Ti4Nb3Ga (Im-3m) by PBE -> net moment 0.0 μB/atom
Cs2TaCl6 (Fm-3m) by rev-vdW-DF2 -> density 4.11 g/cm³, energy above competing phases -20 meV/atom, states at Fermi level 0.87 per eV per atom
Mn3Cr2Se6 (R-3) by r²SCAN -> largest atomic moment 4.31 μB, magnetisation 0.00 T, lead of parallel spins over the best other order -14.5 meV per magnetic atom
U3Ir4Ge4 (P-4m2) by r²SCAN -> net moment 0.2 μB/atom
KUVO6 (Cmme) by r²SCAN -> volume 20 Å³/atom; vs measured: KUVO6 (P21/c): volume 15.65 Å³/atom (diffraction)
Tl3BaInTe3 (Fmm2) by r2SCAN+rVV10 -> density 7.52 g/cm³, cohesive energy 3.17 eV/atom
Sr2NbMoO6 (P4/mmm) by r²SCAN -> density 5.88 g/cm³, cohesive energy 6.17 eV/atom, states at Fermi level 0.116 per eV per atom
lithium orthotitanate (Fmm2) by r2SCANh -> volume 10 Å³/atom